Calculated properties

When barium thiosilicate in No. 62 is calculated with r2SCAN+rVV10, the volume per atom is 25.9 Å^3/atom.

When CrVO5 in P4/n (bands: r2scan) is calculated with r2SCAN, the bandwidth of the frontier d states is 1.03 eV, the largest transfer integral within the frontier d-band manifold is 0.118 eV, the number of dimensions spanned by the strong hopping paths is 2 and the variation in orbital energy among the frontier d orbitals is 0.00 eV.

When Co2AlB2 in Cmmm is calculated with r2SCAN, the crystallographic density Dx is 6.26 g/cm³, the decomposition energy (negative if stable) is 69 meV atom⁻¹, the cohesive energy Ec is 5.35 eV per atom and the density of states at the Fermi level is 0.31 per eV per atom.

When Ti2SiO6 in P-1 is calculated with r2SCAN, the volume per atom is 10.8 Å^3/atom.

We ran r2SCAN on LiThCu2P2 in P-3m1 and found that its formation energy is -0.83 eV per atom.

When the cesium thallium tin telluride CsTlSn2Te6 in No. 1 is calculated with HSE06, the calculated lowest direct bandgap is 1.51 eV.

When magnesioferrite (magnesium ferrite) is calculated with r2SCAN+U, the calculated energy gap is 1.99 eV.

We ran PBE on BePbSiO4 in No. 1 and found that its formation energy is -2.32 eV per atom.

When the nickel vanadium silicide Ni2VSi in No. 225 is calculated with r2SCAN, the dissimilarity of the filled nickel d states to those of palladium is 0.24 eV.

We ran PBE on Zr2CrPd3 intermetallic in No. 164 and found that its volume per atom is 17.6 Å^3/atom.

When the iron cobalt phosphide Fe2CoP in No. 82 is calculated with r2SCAN, the maximum on-site magnetic moment is 2.77 μ_B, the volume magnetization μ0M is 1.57 T, the absolute value of the spin polarization at EF is 41 % and the energy gain of the FM state over the most stable alternative spin configuration is 66 meV per magnetic atom.

When the tantalum vanadium sulfide Ta5VS4 in No. 39 (nonmagnetic calculation) is calculated with r2SCAN+rVV10, the volume per atom is 17.5 Å^3/atom.

Measurements on SiO2 (α-quartz, P3121) find a band gap of 8.9 eV. When silica in No. 224 is calculated with r2SCAN0, the calculated energy gap is 8.45 eV.

In the lab, CrFe2Si (Fm-3m) shows a saturation moment per atom of 0.5125 μB (polycrystal, 5 K, saturation magnetisation). When L21 CrFe2Si is calculated with r2SCAN, the maximum on-site magnetic moment is 1.95 μ_B, the volume magnetization μ0M is 0.00 T and the energy gain of the FM state over the most stable alternative spin configuration is -50 meV per magnetic atom.

Measurements on CuFeO2 (delafossite, R-3m) find a density of 5.503 g/cm³ (calculated from lattice constants, X-ray cell). We ran r2SCAN on cuprous ferrite in No. 33 and found that its crystallographic density Dx is 5.44 g/cm³ and its cohesive energy Ec is 4.71 eV per atom.

We ran r2SCAN+rVV10 on MnLiGeF7 in No. 143 and found that its formation energy is -2.88 eV per atom.